DFT results

With HSE06@PBE, we obtain for a film with its surfaces parallel to the (11-20) planes of ordered Ga0.6Al0.4Sb (film thickness ~9 Å, {110}-oriented with respect to the parent cubic axes, Bi in place of the outermost Sb) a calculated band gap of 1.01 eV.
Calculations on ordered AgAsS1.5Te1.5 [Cm, #8] with GGA-PBE yield a calculated band gap of 0.00 eV.
With PBE+D3(BJ), we obtain for MnBi2Te4 [R-3m] a calculated band gap of 0.30 eV. Experimentally, MnBi2Te4 (R-3m) has a band gap of 0.17 eV (single crystal, 30 K, infrared interband onset).
With PW91, we obtain for IrCoNi2Si4 [Pm] a calculated band gap of 0.00 eV.
Calculations on a (10-10) slab of tantalum titanium carbide (Ta2TiC3) [P-3m1, #164] (5.4 Å thin film) with GGA-PBE yield a calculated band gap of 0.00 eV.
Calculations on the (110) surface of B2 CoAl [Pm-3m] (12.1 Å film) with GGA-PBEsol yield a calculated band gap of 0.00 eV. Experimentally, bulk CoAl (Pm-3m) has a band gap of 0 eV (metallic, no gap).
With GGA-PBE, we obtain for orthorhombic rhodium germanide a calculated band gap of 0.00 eV. Experimentally, it has a band gap of 0 eV (B31 (MnP type), a metal, no gap).
With HSE06@PBE, we obtain for ordered InSe0.5S0.5 [P3m1, #156] a calculated band gap of 1.14 eV.
With LDA, we obtain for yttrium scandium aluminum nitride (YScAl2N4) [Pmmm, #47] a calculated band gap of 0.54 eV.
Calculations on a film with its surfaces parallel to the (100) planes of palladium platinum sulfide (PdPtS2) (~9 Å thick ({101} of the parent tetragonal lattice)) with HSE06@PBE yield a calculated band gap of 0.98 eV.
With PBE0, we obtain for Fe2TeSO8F2 [C2, #5] (remark: not the ground state) a calculated band gap of 4.23 eV.
Calculations on the (010) surface of TiTaO4 [Cmmm] (6.7 Å film) with GGA-PBEsol yield a calculated band gap of 0.00 eV.